Q: What does r2SCAN give for intermetallic Nb2Os3Co (space group R-3m)?
A: The calculated band gap is 0.0 eV.

Task: estimate the HSE06+D3 result for C10H8N2S2 (space group P21/c) (at 4 GPa).
Answer: calculated band gap 3.3 eV

Task: estimate the mTASK result for intermetallic W2CoAg (space group Pmm2).
Answer: calculated band gap 0.0 eV

Task: estimate the PBEsol result for the iron yttrium oxide Fe2YO (space group Imma) ([010] axis strained uniaxially by -1.5%).
Answer: calculated band gap 0.0 eV

Task: estimate the AM05 result for Cu2GeS3 (space group Cm) (Cm ordering).
Answer: calculated band gap 0.0 eV
Measurements on Cu2GeS3 (Cc) find a band gap of 1.59 eV (exciton photoluminescence).

Q: What does HSE06 give for the lithium vanadium selenide LiVSe2 (space group P-3m1) (at 4 GPa) (remark: doubtful)?
A: The calculated band gap is 1.0 eV.

Task: estimate the vdW-DF3-opt2 result for In2NP (space group P3m1) (P3m1 atomic arrangement with 38% mixed pairs).
Answer: calculated band gap 0.0 eV

Q: What does r2SCAN give for Al4As4Ga3In3P6 (space group Cm) (using the In3Ga3Al4P6Sb4 cell parameters)?
A: The calculated band gap is 0.8 eV.